Crystal & Symmetry & System & Theory & Remark & Highest phonon wavenumber at q = 0 (without LO–TO splitting) [cm⁻¹] & experiment \\
\hline
SnGe & F-43m & - & GFN1-xTB (tight binding) & without LO-TO splitting & 229 & - \\
B2 TaRu & Pm-3m & - & DFT (PBEsol) & without LO-TO splitting & 144 & - \\
Ga1 P1 & - & - & DFT (PBEsol) & without LO-TO splitting & 355 & highest zone-centre phonon 364.2 cm⁻¹ (far-infrared ellipsometry) \\
rhombohedral Co1 Mn3 Si4 & R3, No. 146 & - & PET-OMat-S (machine-learned potential) & without LO-TO splitting & 459 & - \\
marcasite-type RuSb₂ & - & (001) biaxial strain, ε = -1% & PET-OMat-S+D3(BJ) (machine-learned potential) & without LO-TO splitting & 266 & - \\
tetragonal Ag1 In1 Ti2 & P4mm, No. 99 & +2% [100] uniaxial strain & PET-OMat-S (machine-learned potential) & without LO-TO splitting & 271 & - \\
Ga2AlAs2Sb & P3m1 & - & PET-OMat-S (machine-learned potential) & without LO-TO splitting & 320 & - \\
monoclinic Al2 B1 Ga1 N4 & Pm, No. 6 & - & PET-OMat-S (machine-learned potential) & without LO-TO splitting & 887 & - \\
orthorhombic Ge3 Si5 & Cmm2, No. 35 & - & MACE-MPA-0 (machine-learned potential) & without LO-TO splitting & 407 & - \\
MgHg2PAs & P3m1 & - & DFT (PBEsol) & without LO-TO splitting & 179 & - \\
tetragonal Co1 F2 & P4₂/mnm, No. 136 & - & DFT (LDA) & without LO-TO splitting & 483 & - \\
cubic Ga1 Li2 Pt1 & F4̄3m, No. 216 & - & DFT (PBE) & without LO-TO splitting & 417 & - \\